Computed values

1. BeAl in P-6m2, at 12 GPa: LDA electronic DOS in a window of about ±0.2 eV centered on the Fermi energy 0.384 states/eV per atom, Fermi velocity averaged over the Fermi surface 11.28 10⁵ m/s
2. ordered AlSe0.5S0.5 in Pmn2_1, no. 31: PBE (remark: doubtful) atomic volume 26 A^3/atom
3. ZrGeTe in P4/nmm: MACE-MPA-0 (machine-learned potential) (remark: doubtful: it relaxed to a cell whose proportions differ from the given one's by over 8%) bulk modulus B0 90 GPa
4. Ag7Li in Fm-3m, no. 225, uniaxial strain ∥ [110]: +0.8%: RPBE electronic DOS in a window of about ±0.2 eV centered on the Fermi energy 0.272 states/eV per atom
5. Ge2Sb2SeTe4 in Cm, no. 8, (001) biaxial strain, ε = -1.6%: PBEsol E(ε) − E(0) 5.534 meV/atom, average in-plane normal stress (+ tensile, − compressive) -1.871 GPa
6. AuCuMn2Sb2 in Cm: RPBE electronic DOS in a window of about ±0.4 eV centered on the Fermi energy 0.268 states/eV per atom, maximum local spin moment 4.387 Bohr magnetons
7. Mo2Nb2CO3 in P3m1, no. 156: PBEsol density 8.432 g/cc, average nearest-neighbour interatomic distance 2.155 Å, unit cell dimension a 2.834 Å, length of lattice vector c 12.39 Å, mean O-site bond distance (CN = 6) 2.291 Å
8. SnGeScSb3Te8 in Pm, no. 6: PET-OMat-S (machine-learned potential) E_form -0.2 eV per atom
9. Y2PTe2S in P-3m1, no. 164, 8 GPa: r²SCAN atomic volume 22 A^3/atom
10. tin dioxide (SnO2) in R32, no. 155: PBE (remark: doubtful) E_form -1.3 eV per atom [observed: SnO2 (tetragonal, P42/mnm): formation enthalpy -580.7 kJ/mol (298 K)]
11. V2Sr2Ba2O9 in P6_3/m, no. 176: r²SCAN maximum local spin moment 0.000 Bohr magnetons
12. Nb3Hf in P-6m2, no. 187: r²SCAN E_form 0.3 eV per atom
13. CaPd2Cd in Fm-3m: r²SCAN electronic DOS in a window of about ±0.2 eV centered on the Fermi energy 0.414 states/eV per atom, Fermi velocity averaged over the Fermi surface 7.448 10⁵ m/s, C11 83.86 GPa, C12 90.03 GPa, C44 42.93 GPa
14. Ir2Sr2O5 in P4/mmm, no. 123: PBEsol spin polarization near the Fermi level -24.44 %, maximum local spin moment 0.473 Bohr magnetons
15. IrRh in P-3m1: vdW-DF-cx computed band gap 0.0 eV
16. orthorhombic platinum silicide: rVV10 computed band gap 0.0 eV [observed: band gap 0 eV (B31, a metal, no gap)]
17. Al2GaB3N6 in P3m1, no. 156: rev-vdW-DF2 electronic DOS in a window of about ±0.4 eV centered on the Fermi energy 0.046 states/eV per atom
18. ordered CdS0.5Se0.5 in R3m, no. 160, (0001) biaxial strain, ε = +0.5%: WC hole effective mass (harmonic mean over directions) 0.183 m₀
19. InGaAlP3 in Imm2, +3% biaxial strain in the (001) plane: GLLB-SC computed lowest direct band-gap energy E_dir 2.060 eV
20. NaLiTa2O6 in R3, -2% biaxial strain in the (10-10) plane: PBE hole effective mass (harmonic mean over directions) 2.463 m₀, E(ε) − E(0) 8.109 meV/atom, average in-plane normal stress (+ tensile, − compressive) -5.446 GPa
21. Ni3Nb in Pmmn, no. 59, (010) biaxial strain, ε = +2.4%: PET-MAD-S 1.6 (machine-learned potential) E(ε) − E(0) 16.32 meV/atom, average in-plane normal stress (+ tensile, − compressive) 8.997 GPa
22. ordered Ga0.25Al0.75N in C2/m, no. 12, (001) biaxial strain, ε = +1%: PBEsol hole effective mass (harmonic mean over directions) 0.494 m₀, E(ε) − E(0) 2.396 meV/atom, average in-plane normal stress (+ tensile, − compressive) 3.877 GPa
23. PbGeP2 in P3m1, -2.4% biaxial strain in the (0001) plane: PBE0 computed band gap 1.1 eV
24. tin selenide (SnSe), ultrathin sheet: revPBE conduction band minimum below the vacuum level 3.2 eV
25. CdCr6Ge in Pm-3, no. 200: MACE-MPA-0 (machine-learned potential) E_form 0.3 eV per atom
26. Co9Mg5P7 in P-6, no. 174, uniaxial strain ∥ [0001]: -1%: PBEsol electronic DOS in a window of about ±0.4 eV centered on the Fermi energy 0.631 states/eV per atom, E(ε) − E(0) 0.666 meV/atom, σ (uniaxial, tension positive) -1.621 GPa
27. SnSSe in P3m1, no. 156, (0001) biaxial strain, ε = -2.4%: PBE0@PBE computed band gap 1.5 eV [observed: SnSSe (alloy, P-3m1): band gap 1.59 eV (nanostructure, diffuse reflectance)]
28. LiI in Fm-3m: GLLB-SC computed lowest direct band-gap energy E_dir 7.054 eV [observed: band gap 5.9 eV]
29. Ru2Mo2CP3 in P3m1, no. 156, (0001) biaxial strain, ε = +0.75%: r²SCAN unit cell dimension a 3.242 Å, length of lattice vector c 11.71 Å, density 7.778 g/cc, average nearest-neighbour interatomic distance 2.341 Å, shortest center-to-vertex distance in the Ru coordination polyhedron 2.309 Å, maximum first-shell Ru–neighbour separation r_max 2.385 Å
30. CdCa3F8 in Cmmm, no. 65, uniaxial strain ∥ [001]: -1%: PBE unit cell dimension a 7.842 Å, b 11.04 Å, length of lattice vector c 3.855 Å, density 3.828 g/cc, average nearest-neighbour interatomic distance 2.374 Å, shortest center-to-vertex distance in the Ca coordination polyhedron 2.373 Å
31. NbLaSi2 in Pmn2_1, no. 31: PET-MAD-S 1.6 (machine-learned potential) (remark: without LO-TO splitting) highest optical phonon frequency at Γ 342 1/cm
32. TiSi6C7 in R3m, +0.75% uniaxial strain along [0001]: rSCAN hole effective mass (harmonic mean over directions) 0.772 m₀